## ZrSnSe4, sheet, +1.5% biaxial strain in its plane
HSE06 results
CBM depth below vacuum: 6.09 eV

## AlTaS4 (space group Cmmm)
SevenNet-0 (machine-learned potential) results
formation energy from the elements: -0.88 eV per atom

## ordered Sc<sub>0.75</sub>Al<sub>0.25</sub>N (space group Cmmm, No. 65), under uniaxial strain of +2% in the [001] direction
LDA results
E<sub>strain</sub>: 5.073 meV/atom
axial stress under uniaxial loading (tensile positive): 7.969 GPa

## ordered Ge<sub>1.5</sub>Si<sub>1.5</sub>N<sub>4</sub> (space group R3, No. 146), biaxially strained by -1.6% in the (0001) plane
PET-MAD-S 1.6 (machine-learned potential) results
E<sub>strain</sub>: 9.148 meV/atom
average in-plane stress (tensile positive): -9.122 GPa

## CoWP (space group Pnma, No. 62), under uniaxial strain of +3% in the [010] direction
PW91 results
calculated VBM–CBM gap: 0.00 eV

## cubic CsCdCl<sub>3</sub> (space group Pm-3m, No. 221), biaxially strained by +1% in the (001) plane
PBE0@PBE results
calculated VBM–CBM gap: 3.83 eV
experiment: unstrained CsCdCl3 (P63/mmc): optical gap 4.75 eV (optical absorption)

## Ni<sub>3</sub>Cu<sub>3</sub>Sn<sub>2</sub> (space group R3m, No. 160), under 20 GPa
PBEsol results
average volume per atom: 11.9 A^3/atom

## InGaAlP<sub>3</sub> (space group P3m1, No. 156)
LDA results
conduction-band effective mass: 0.12 mₑ

## Si<sub>5</sub>Ge<sub>7</sub> (space group Cm, No. 8)
GFN1-xTB (tight binding) results
average volume per atom: 23.2 A^3/atom

## ordered W<sub>0.5</sub>Mo<sub>0.5</sub>Te<sub>2</sub> (space group Pm, No. 6), biaxially strained by -3% in the (001) plane
PBE results
calculated VBM–CBM gap: 0.00 eV

## CuInO<sub>2</sub> (space group P4mm, No. 99)
PBE results
average volume per atom: 13.2 A^3/atom
experiment: CuInO2 (R-3m): volume 13.60 Å³/atom (diffraction)

## NiO (space group R-3m, No. 166), under uniaxial strain of +2% in the [11-20] direction
PBEsol results
⟨ε<sub>⊥</sub>⟩: -0.747 %

## high quartz (SiO<sub>2</sub>), biaxially strained by +3% in the (11-20) plane
BKS (force field) results
average volume per atom: 14.2 A^3/atom
experiment: unstrained SiO2 (P6222): volume 13.23 Å³/atom (diffraction)

## ordered MoSe<sub>0.25</sub>Te<sub>1.75</sub> (space group Pm, No. 6), +3% biaxial strain in (001), no Poisson relaxation
rev-vdW-DF2 results
conduction-band effective mass: 0.75 mₑ

## ordered Hf<sub>0.5</sub>Zr<sub>0.5</sub> (space group P-6m2, No. 187), biaxially strained by -1% in the (0001) plane
revPBE results
average volume per atom: 23.1 A^3/atom

## ordered Ca<sub>0.5</sub>Sr<sub>0.5</sub>TiO<sub>3</sub> (space group P4/mmm, No. 123)
PBEsol results
formation energy from the elements: -3.25 eV per atom

## ZrSiC2 (space group R3m)
PBEsol results
remark: doubtful: the cell is unstable against strain in DFT
C<sub>11</sub>: 283.1 GPa
C<sub>12</sub>: 93.53 GPa
C<sub>13</sub>: 96.90 GPa
C<sub>33</sub>: 362.5 GPa
C<sub>44</sub>: -18.18 GPa

## In (space group I4/mmm)
r2SCAN results
average volume per atom: 26.3 A^3/atom
experiment: volume 25.49 Å³/atom (diffraction)

## LaNiGa<sub>2</sub> (space group Cmmm, No. 65), biaxially strained by +1.5% in the (001) plane
PBE results
calculated VBM–CBM gap: 0.00 eV

## InBNAs (space group P3m1, No. 156)
r2SCAN+rVV10 results
ρ<sub>calc</sub>: 5.525 g/cm³
mean nearest-neighbour distance: 2.127 Å
lattice parameter along the a axis: 2.697 Å
average nearest-neighbor distance at the 9-coordinate In site: 2.909 Å

## LiAuTaCl<sub>6</sub> (space group R3, No. 146), under 1.5 GPa
r2SCAN results
mean density of states in a window of roughly ±0.2 eV centred on E<sub>F</sub>: 0.598 states/eV per atom

## Sr2HfRuO6 (space group P4/mmm), pressurized to 5 GPa
PBE results
mean density of states in a window of roughly ±0.2 eV centred on E<sub>F</sub>: 0.458 states/eV per atom

## CdI2, sheet, +2% biaxial strain in its plane
PBE results
CBM depth below vacuum: 4.00 eV

## zinc-blende MgSe (space group F-43m)
LDA results
formation energy from the elements: -1.24 eV per atom
experiment: MgSe (phase not stated): formation enthalpy -65.2 kcal/mol, or -1.41 eV/atom (298 K)